Calculated properties

Compound	Symmetry	Case	observed	Functional	Remark	Result
Cd4P2Se	P-6m2	-	-	DFT (r2SCAN)	-	volume per atom 28 Å3/atom
ordered Sn₀.₉Si₀.₁	R3m, rhombohedral	-	-	GFN1-xTB (tight binding)	-	volume per atom 33 Å3/atom
FeNiSi₄	R-3m, rhombohedral	-	-	DFT-PBEsol	-	calculated electronic band gap 0.0 eV
Hf2TiO6	P-3m1	-	-	DFT-PBEsol	-	volume per atom 10 Å3/atom
TaRe	Cmmm, orthorhombic	+0.5% [010] uniaxial strain	-	DFT-PBE	-	volume per atom 16 Å3/atom
beta′-CuZn	-	-	C44 = 82.4 GPa (298 K, adiabatic), Poisson's ratio = 0.356 (298 K, adiabatic, Hill average of single-crystal elastic constants, ultrasonic)	DFT-PBEsol	-	c44 97.71 GPa; ν_VRH 0.371
CoPbSn2	Cmce	-	-	DFT-PBE	-	volume per atom 22 Å3/atom
MgMn₄O₈	F-43m, cubic	-	-	DFT-PBE	-	volume per atom 11 Å3/atom
TaMo₃N₄	R-3m, rhombohedral	under an applied pressure of 12 GPa	-	DFT (r2SCAN)	-	volume per atom 10 Å3/atom
Pt2PdNiSi4	Pm	at 8 GPa	-	DFT-PBE	-	mean density of states in a window of roughly ±0.2 eV centred on E_F 0.267 states/eV per atom
ordered CdS₀.₅Se₀.₅	-	freestanding sheet	-	DFT-PBEsol	doubtful: the gap is so narrow that the bands may be inverted	hole effective mass m_h* harmonically averaged over directions 0.254 m₀
rutile TiO₂	-	+1% [100] uniaxial strain	unstrained TiO2 (P42/mnm): volume = 10.40 Å³/atom (diffraction)	Buckingham (force field)	-	volume per atom 10 Å3/atom